Formula  Symmetry  System  Method  Calculated energy gap [eV]  lab value
ZnCd2Te3  Cc  -  PBE+D3  0.90  -
AlBiS3  P3m1  sheet, 1L nanosheet  HSEsol  2.22  -
ordered Sn0.5Si0.5O2  C2221  (1 1 0) slab, 15.3 Å thick layer  HSE06  4.27  -
AgHF2  R-3m  (10-10) slab, 8.9 Å thick layer  PBE+D4  0.97  -
orthorhombic LuLaO3  -  -  PBE  4.52  optical gap 5.6 eV (at an unstated temperature, on a single crystal)
rhombohedral Sb2Te3  R-3m  sheet, 3 layers  r2SCAN+D3(BJ)  0.49  bulk Sb2Te3 (tetradymite, R-3m): band gap 0.3 eV (298 K)
SnTiCd2O6  R3  -  PBE  2.26  -
Li2NbBiO6  R-3  (11-20) surface, 5.3 Å film  HSE06@PBE  2.52  -